Calculated properties

At the PET-MAD-S 1.6 (machine-learned potential) level, AgInTe2 (I-42d) (+1.5% uniaxial strain along [110]) shows a volume per atom of 34 Å^3/atom. Measurements on unstrained AgInTe2 (I-42d) find a volume of 33.02 Å³/atom (diffraction). According to PET-OMat-S (machine-learned potential), tetragonal AgAuPt2Zr8 (#139) has a volume per atom of 21 Å^3/atom. According to BEEF-vdW, cubic GaMnRh2 (#225) has a volume per atom of 14 Å^3/atom. At the HSE06 level, monoclinic HgMg3S2SeTe (#8) shows a volume per atom of 27 Å^3/atom. According to PET-OMat-S+D3(BJ) (machine-learned potential), orthorhombic AsPRu (#31) has a volume per atom of 15 Å^3/atom. According to r²SCAN, monoclinic Ta2W (#12) has a volume per atom of 17 Å^3/atom. At the r²SCAN level, orthorhombic Al3CuLa (#42) shows a volume per atom of 20 Å^3/atom. At the PBEsol level, monoclinic AsGa2S3Sc (#8) shows a volume per atom of 24 Å^3/atom. At the r²SCAN level, Ca3MgAg2 (P4/mmm) shows a volume per atom of 27 Å^3/atom. At the HSE06+D3(BJ) level, Al2B (P-3m1) shows a volume per atom of 13 Å^3/atom. According to SCAN+rVV10, tetragonal NbO4Pb2 (#139) has a volume per atom of 15 Å^3/atom. According to HSE06, monoclinic zinc molybdenum oxide (#14) has a volume per atom of 26 Å^3/atom. Measurements on ZnMoO4 (P-1) find a volume of 14.27 Å³/atom (diffraction). At the HSE06+D3 level, epsilon-indium(II) selenide (uniaxial strain ∥ [0001]: -3%) shows a volume per atom of 29 Å^3/atom. At the PBEsol level, tetragonal Al4GaN5 (#82) (at a pressure of 5 GPa) shows a volume per atom of 10 Å^3/atom. According to r²SCAN, RbKS (F-43m) has a volume per atom of 36 Å^3/atom. According to r2SCAN+SOC, hexagonal Au3Nb (#194) has a volume per atom of 17 Å^3/atom. According to PBEsol, rhombohedral In6O12W (#148) (biaxial ε∥ = -1.5%, (0001) plane) has a volume per atom of 12 Å^3/atom. In the lab, unstrained In6O12W (R-3) shows a volume of 12.19 Å³/atom (diffraction). According to MACE-MPA-0+D3(BJ) (machine-learned potential), 4H-zinc(II) sulfide (#186) has a volume per atom of 20 Å^3/atom. Measurements on it find a volume of 19.81 Å³/atom (4-layer polytype, diffraction). According to optB88-vdW, orthorhombic IrTi (#65) has a volume per atom of 15 Å^3/atom. Measurements on IrTi (P4/mmm) find a volume of 15.21 Å³/atom (diffraction). According to PBEsol+D3, monoclinic OSZn2 (#6) has a volume per atom of 15 Å^3/atom. At the PBEsol level, SrAuAs (P63/mmc) shows a volume per atom of 24 Å^3/atom. At the rVV10 level, orthorhombic sulphur (#67) (remark: doubtful: it relaxed to a cell whose proportions differ from the given one's by over 8%) shows a volume per atom of 25 Å^3/atom. As measured, S (Fddd) has a volume of 25.76 Å³/atom (298 K, diffraction). At the LDA level, wurtzite beryllia (#186) shows a volume per atom of 7 Å^3/atom. Experiment gives it a volume of 6.90 Å³/atom (diffraction). At the PBEsol level, MgAg2SiTe4 (I-42m) (-3% biaxial strain in the (100) plane) shows a volume per atom of 30 Å^3/atom. At the PBEsol level, tetragonal In2Pd (#140) shows a volume per atom of 20 Å^3/atom. At the PET-MAD-S 1.6 (machine-learned potential) level, ScInN2 (I41/amd) (at 10 GPa) shows a volume per atom of 11 Å^3/atom. According to MACE-MPA-0 (machine-learned potential), orthorhombic Hg2MgTe4Zn (#25) has a volume per atom of 35 Å^3/atom. At the r²SCAN level, tetragonal Al5AsSb4 (#119) shows a volume per atom of 28 Å^3/atom. According to PBEsol, IrRhIn2 (P4/mmm) has a volume per atom of 16 Å^3/atom. At the Stillinger-Weber (force field) level, Cd3Hg2Zn2Te7 (R3m) shows a volume per atom of 32 Å^3/atom. At the MACE-MPA-0 (machine-learned potential) level, YVOSe2 (C2/m) (at 10 GPa) shows a volume per atom of 17 Å^3/atom. At the LDA level, cubic Be5Cu (#216) shows a volume per atom of 8 Å^3/atom.